Simulation summary

Crystal & Space group & System & Functional & Remark & Result & expt. \\
\hline
MoSeTe & R3m, #160 & +1.5% shear strain between [1-100] and [0001] & PW91 & - & calculated E_gap 0.6 eV & - \\
ordered AlP0.2As0.8 & I-4, #82 & -4.5% biaxial strain in the (001) plane & DFT (PBEsol) & - & lowest ω_opt(Γ) (< 0 if imaginary) 105.9 cm^-1 & - \\
MnSnTa2O8 & C2/m, #12 & spins alternating (110) planes & HSE06 hybrid DFT & - & calculated E_gap 3.1 eV & - \\
HfZr2Nb2N5 & R3m, #160 & on the lattice of HfTi2Nb2N5 & LAK & - & mean density of states in a window of roughly ±0.2 eV centred on EF 0.311 states/eV per atom & - \\
Li2H2OS & Pm, #6 & - & r²SCAN+rVV10 & - & me* 0.75 mₑ & - \\
CaHoPd2 & Fm-3m, #225 & +3% biaxial strain in the (001) plane, other dimensions held & DFT (PBEsol) & not the ground state & net spin moment 0.9 Bohr magnetons per atom & - \\
BaPbTi2O6 & Amm2, #38 & - & rSCAN & - & calculated smallest direct gap 3.067 eV & - \\
zinc-blende indium monoarsenide & - & - & DFT (PBEsol) & without LO-TO splitting & ω_max(Γ) 208 cm^-1 & highest zone-centre phonon = 217 cm⁻¹ (at room temperature, by Raman scattering) \\
elpasolite caesium lithium yttrium chloride & - & -1.6% uniaxial strain along [001] & PET-OMat-S (machine-learned potential) & - & elastic strain energy 0.323 meV/atom; uniaxial stress (+ tensile, − compressive) -0.228 GPa & - \\
nickeline (nickel monoarsenide) & P63/mmc, #194 & - & r2SCAN meta-GGA & - & lowest ω_opt(Γ) (< 0 if imaginary) 117.1 cm^-1 & - \\
TaWNbP3 & P3m1 & - & MACE-MPA-0 (machine-learned potential) & - & K0 226 GPa & - \\
B4PSb3 & Amm2, #38 & - & DFT (PBE) & - & volume 17 Å³/atom & - \\
ordered Ga0.25Al0.75 & Cmmm, #65 & - & PET-OMat-S (machine-learned potential) & - & lowest ω_opt(Γ) (< 0 if imaginary) 75.81 cm^-1 & - \\
wurtzite mercury(II) sulfide & - & - & r2SCAN meta-GGA & - & volume 26 Å³/atom & HgS (F-43m): volume = 25.05 Å³/atom (diffraction) \\
Cu3Ni & I4/mmm, #139 & +2% uniaxial strain along [100] & WC & doubtful: the average over energy may be far from the value at the Fermi level itself, and can even change the other way & mean density of states in a window of roughly ±0.2 eV centred on EF 0.457 states/eV per atom & - \\
Zr2Al & I4/mcm & +1% biaxial strain in the (001) plane, other dimensions held & r2SCAN meta-GGA & - & mean density of states in a window of roughly ±0.2 eV centred on EF 1.036 states/eV per atom; elastic strain energy 3.037 meV/atom; average in-plane stress (tensile positive) 2.131 GPa & - \\
Cs2ZnSeSO6 & R-3m & R-3m order with 100% unlike pairs & MACE-MPA-0 (machine-learned potential) & - & largest normal-mode wavenumber at the simulation cell's Brillouin-zone center 848.0 cm^-1; ΔE vs. R3m order 0.981 meV/atom & - \\
ordered MnHg0.5Cd0.5 & Fm-3m, #225 & +2.4% uniaxial strain along [111] & DFT (PBE) & - & net spin moment 0.0 Bohr magnetons per atom & - \\
ordered Sc0.25Al0.75N & Cm, #8 & - & LAK & - & volume 11 Å³/atom & - \\
cubic disilver oxide & Pn-3m, #224 & +1.6% uniaxial strain along [110], other dimensions held & DFT (PBE) & - & average nearest-neighbour interatomic distance 2.094 Å; shortest O–neighbor distance in the first coordination shell 2.093 Å; longest center-to-vertex distance in the O coordination polyhedron 2.095 Å & - \\
4H-zinc monosulfide & P63mc, #186 & -2.25% biaxial strain in the (0001) plane, other dimensions held & HSE06 hybrid DFT & - & calculated E_gap 3.3 eV & unstrained ZnS (4H, P63mc): band gap = 3.85 eV \\
Eu4SrBr10 & R-3m, #166 & - & PBE+U & - & lattice parameter along the a axis 5.257 Å; c-axis length 64.44 Å & - \\
TiSi5N8 & Pm, #6 & - & HSE06 hybrid DFT & - & calculated E_gap 3.4 eV & - \\
TiMn2 & P63/mmc & +1.5% uniaxial strain along [1-100] & DFT (PBEsol) & - & average transverse strain -0.569 % & - \\